rock-salt RbF
functional: r²SCAN+rVV10
bulk modulus B: 33 GPa
lab value: bulk modulus = 26.2 GPa (NaCl structure, 298 K, adiabatic)

Tl2Ba2CaCu2O8 (I4/mmm)
functional: PBE+D3
heat of formation: -1.6 eV per atom

cubic CdF2
functional: vdW-DF2
remark: without LO-TO splitting
top zone-centre optical mode: 286 cm^-1
lab value: highest zone-centre phonon = 315 cm⁻¹ (300 K, Raman scattering)

PbBi2S4 (Pnma)
functional: vdW-DF-cx
isotropic shear modulus: 28.3 GPa
E_iso: 72.8 GPa
Poisson's ratio of a randomly oriented polycrystal: 0.288
single-crystal elastic constant C11: 88.9 GPa
single-crystal elastic constant C12: 38.2 GPa
single-crystal elastic constant C13: 35.2 GPa

V2GeC (P63/mmc)
functional: SCAN
mean atomic volume: 12 Å³/atom

rhombohedral Sb2Te3
functional: PET-MAD (a learned potential that was trained on r²SCAN), at its own relaxed structure and not DFT's
mean atomic volume: 34 Å³/atom
lab value: volume = 31.97 Å³/atom (302 K, diffraction)

rock-salt CrN
functional: DFT (r2SCAN)
lattice parameter along the a axis: 4.143 Å
lab value: a = 4.15 Å (cubic, 298 K)

rock-salt BaO
functional: AM05
mean atomic volume: 21 Å³/atom

Nd4InSbS9 (P43212)
functional: BLYP
heat of formation: -1.6 eV per atom

211 MAX phase Cr2AlC
functional: DFT (PBEsol)
heat of formation: -0.2 eV per atom

monoclinic K2EuSiSe5 (P21/c)
functional: B3LYP
theoretical E_g (direct): 2.40 eV
lab value: band gap = 2.0 eV (monoclinic)

orthorhombic Cs2Hg3S4 (Ibam)
functional: HSE06+D3
lattice parameter along the a axis: 6.224 Å
unit cell dimension b: 11.454 Å
c-axis lattice parameter: 14.268 Å
lab value: a = 6.278, b = 11.601, c = 14.431 Å (293 K, diffraction, on the paper's own axes)

rock-salt KCl (Fm-3m)
functional: DFT (PBEsol)
remark: of the electrons alone, at long wavelengths
refr. index: 1.54
optical birefringence: 0.000
lab value: refractive index = 1.5 (rounded value)

tetragonal KHF2
functional: DFT (r2SCAN)
lattice parameter along the a axis: 5.607 Å
c-axis lattice parameter: 6.711 Å
lab value: a = 5.681, c = 6.824 Å (tetragonal)

cooperite (PtS)
functional: DFT (PBE)
theoretical E_g (direct): 0.42 eV
lab value: optical gap = 0.8 eV (300 K, direct)

orthorhombic CaGa2O4 (Pna21)
functional: B3LYP
remark: of the electrons alone, at long wavelengths
refr. index: 1.76
optical birefringence: 0.0410
lab value: CaGa2O4 (phase not stated): refractive index = 1.751 (at 589 nm, least principal value)

orthorhombic Ba2GdInSe5 (Cmc21)
functional: hybrid DFT (HSE06)
mean atomic volume: 31 Å³/atom
lab value: volume = 29.57 Å³/atom (153 K, diffraction)

anatase TiO2 (I41/amd)
functional: r²SCANh
theoretical band gap: 3.4 eV
lab value: band gap = 3.2 eV (anatase)

tetragonal ThOS (P4/nmm), using the r²SCAN-relaxed structure
functional: HSE06 with spin-orbit coupling
theoretical E_g (direct): 1.91 eV
lab value: optical gap = 2.22 eV (at an unstated temperature, by optical absorption, on a single crystal)

cubic CaB6 (Pm-3m)
functional: rVV10
isotropic shear modulus: 85.6 GPa
E_iso: 216 GPa
Poisson's ratio of a randomly oriented polycrystal: 0.262
single-crystal elastic constant C11: 434 GPa
single-crystal elastic constant C12: 10.0 GPa
single-crystal elastic constant C13: 10.0 GPa
lab value: Young's modulus = 451 GPa (298 K)

TaCl3 (C2/m)
functional: hybrid DFT (HSE06)
mean atomic volume: 27 Å³/atom
lab value: TaCl3 (Fd-3m): volume = 41.17 Å³/atom (diffraction)

jeppeite (K2Ti6O13), using the r²SCAN-relaxed structure
functional: HSE06 with spin-orbit coupling
theoretical E_g (direct): 4.56 eV
lab value: band gap = 3.5 eV (powder)

Heusler Mn2VGa
functional: RPBE
heat of formation: -0.2 eV per atom

YbB6 (Pm-3m)
functional: DFT (r2SCAN)
binding energy per atom relative to free atoms: 6.07 eV per atom